Task: estimate the PET-MAD-S 1.6+D3(BJ) (machine-learned potential) result for ordered GaTe₀.₂₅Se₀.₇₅ (P3m1) ((0001) biaxial strain, ε = -3%).
Answer: softest optical mode frequency at q = 0 (negative if unstable) 17.87 cm⁻¹

Measurements on NiSi2 (Fm-3m) find a volume of 13.17 Å³/atom (diffraction).
Q: What does r2SCAN meta-GGA give for the nickel silicide NiSi₂ (Fm3̄m)?
A: The mean atomic volume is 13 A^3/atom.

When unstrained FePd3 (Pm-3m) is measured, the ordered moment is 3 μB (for Fe, neutron diffraction).
Q: What does DFT (PBE) give for L12 FePd₃ (under biaxial strain of +2.4% in the (110) plane, other dimensions fixed)?
A: The average DOS within approximately ±0.2 eV of the Fermi level is 0.851 states/eV per atom, the mean carrier speed at the Fermi energy is 3.041 10⁵ m/s, the electron spin polarization in an energy window around E_F is -47.26 %, the max. atomic spin moment m_s is 3.347 μB, the strain energy is 19.56 meV atom⁻¹ and the average in-plane stress (tensile positive) is 8.212 GPa.

Task: estimate the r2SCAN+rVV10 result for CdZn₅Se₃Te₃ (P3m1).
Answer: directionally averaged hole effective mass (harmonic mean) 0.333 m0

Task: estimate the SevenNet-0 (machine-learned potential) result for ZrTiMn (Imma) (remark: doubtful: it relaxed to a cell whose proportions differ from the given one's by over 8%).
Answer: arithmetic mean of the Voigt and Reuss shear moduli 23.06 GPa and VRH-averaged elastic modulus E 65.81 GPa

Task: estimate the optB88-vdW result for CsLiO (P63/mmc).
Answer: ΔE_f -1.6 eV/atom

As measured, MgSiO3 (enstatite, Pbca) has a density of 3.194 g/cm³ (at STP).
Task: estimate the DFT (PBE) result for high-temperature clinoenstatite (MgSiO₃) (C2/c).
Answer: volumetric mass density 3.159 g/cm3, avg. NN distance r_NN 1.721 Å, a 9.532 Å, length of lattice vector b 8.962 Å, unit cell dimension c 5.071 Å and conventional-cell β 102.9 degrees

Q: What does PBE+D3(BJ) give for the manganese rhenium sulfide MnReS₄ (P1̄) (-1.5% uniaxial strain parallel to [001]) (remark: doubtful)?
A: The electron effective mass is 4.15 m0.

Q: What does DFT (PBE) give for the cadmium scandium sulfide CdSc₂S₄ (I4̄) (with the lattice vectors of CdAl₂S₄) (remark: without LO-TO splitting)?
A: The highest optical phonon frequency at Γ is 377 cm⁻¹.

Task: estimate the HSE06@PBE result for Na₂CO₃ (C2/m).
Answer: calculated bandgap 5.9 eV

Task: estimate the r2SCAN meta-GGA result for La2Ag4MgIn (P4/mmm).
Answer: average DOS within approximately ±0.2 eV of the Fermi level 0.683 states/eV per atom

Q: What does SevenNet-0 (machine-learned potential) give for the bismuth vanadium nitride Bi₃V₃N₈ (Pm) (+2.4% uniaxial strain parallel to [100]) (remark: doubtful: it relaxed to a cell whose proportions differ from the given one's by over 8%)?
A: The strain energy is -3.809 meV atom⁻¹ and the σ (uniaxial, tension positive) is -0.326 GPa.

Task: estimate the DFT (PBEsol) result for the chromium oxide Cr₃O (P3̄1c) (+1.2% uniaxial strain parallel to [0001]).
Answer: a 4.520 Å, unit cell dimension c 9.011 Å, volumetric mass density 7.165 g/cm3, avg. NN distance r_NN 1.985 Å, min. O–1NN distance 1.983 Å and longest O bond length in the first coordination shell 2.003 Å

Q: What does PET-OMat-S (machine-learned potential) give for CsSnClI2 (Pmmm)?
A: The bulk modulus B is 15 GPa.

Q: What does PET-OMAD-S (machine-learned potential) give for In3As2Sb (I-4m2)?
A: The ΔE_f is -0.1 eV/atom.

Task: estimate the SevenNet-0 (machine-learned potential) result for Hf2Zr4CS5 (P3m1) (remark: doubtful: it relaxed to a cell whose proportions differ from the given one's by over 8%).
Answer: C44 43.40 GPa, polycrystalline Poisson's ratio ν (Hill average) 0.344, longitudinal sound velocity v_l (polycrystalline) 5.205 km s⁻¹, polycrystalline shear wave velocity 2.541 km s⁻¹ and θ_D from the mean sound velocity 330.9 K